Simulation summary

## Bi2Te3-type In2Te3 in R-3m
optB86b-vdW results
cell volume per atom: 30.6 Å^3/atom
measured: In2Te3 (F-43m): volume 35.18 Å³/atom (diffraction)